First-principles data

compound  space group  system  method  remark  calculated E_g [eV]  lab value
MgCN2  R-3m  (11-20) surface, 9.8 Å film  BLYP  -  3.59  -
TiCo2Al3  P4/mmm  (110) surface, 4.0 Å film  PBEsol+SOC  -  0.00  -
TlNO2  No. 152  -  LDA  -  1.54  -
Sc2IrNi3  No. 166  -  HSE06  -  0.00  -
TaNb8(100) surface  No. 139  thickness t = 4.9 Å  HSE06  -  0.00  -
BaAu5  No. 191  -  r2SCAN+rVV10  -  0.00  band gap = 0 eV (a metal, no gap)
CuInS2  -  (010) film, about 8 Å thick (on the ordered crystal's own axes), with Se for the outermost S  HSE06  -  1.85  -
BaCaZnBi2(100) surface  No. 36  thickness t = 4.8 Å  PBEsol  -  0.87  -
Al5InGa6O18  No. 1  -  r2SCAN  -  3.52  -
Sc3PtNi2  No. 123  -  HSE06  -  0.00  -
NiCl2  No. 186  2D sheet, 1 ML  evGW0@r2SCAN  -  7.22  bulk NiCl2 (R-3m): band gap = 4.7 eV (single crystal, 100 K, photoconductivity)
ScTiVIr2  No. 119  -  r2SCAN  -  0.00  -
CsRbAuCl  R3m  (11-20) surface, 9.6 Å film  GW (G0W0@PBE)  doubtful  5.35  -
ordered Cd0.25Hg0.25Zn0.5Te0.5Se0.5  No. 6  -  HSE12  -  1.50  -
PdPt3Se8  R-3  -  WC  -  0.00  -
NaO  Immm  (100) surface, 12.5 Å film  HSEsol  -  3.10  -
MgPd5Zn2(100) surface  No. 139  thickness t = 6.1 Å  vdW-DF-C09  -  0.00  -
Co2Pt2Ni3(100) surface  No. 12  thickness t = 8.0 Å  HSE06  -  0.00  -
Ca2RuSi2(010) surface  No. 12  thickness t = 6.4 Å  HSE06  -  0.00  -
La2Ni2Sn  No. 127  -  HSE12  -  0.00  -
L21 GdPd2In(110) surface  -  thickness t = 9.5 Å  HSE06  -  0.00  -
PtPdCu2(110) surface  No. 225  thickness t = 8.4 Å  HISS+SOC  -  0.00  -
V2MoFe  Fm-3m  (110) surface, 8.3 Å film  r2SCAN  -  0.00  -
Cd2P3I(010) surface  No. 15  thickness t = 9.3 Å  BEEF-vdW  -  0.20  bulk Cd2P3I (C2/c): band gap = 1.74 eV (powder)
MgTiZn(001) surface  No. 129  thickness t = 10.3 Å  MS-B86bl  -  0.00  -
TaNbGe4  C2/m  (110) surface, 9.4 Å film  HSE06  -  0.00  -
Pd2CuIn(100) surface  No. 139  thickness t = 8.1 Å  HSE06  -  0.00  -
InAl2NP2  I-4m2  -  r2SCAN  -  0.67  -
Cs2NiH4(100) surface  No. 139  thickness t = 15.2 Å  LDA  -  1.02  -
Ag3Al4  No. 166  -  LDA  -  0.00  -
AgGaTeSe  No. 24  -  HSE06  -  0.71  -
Hf3TaNb2C6(010) surface  No. 12  thickness t = 9.6 Å  HSE12s  -  0.00  -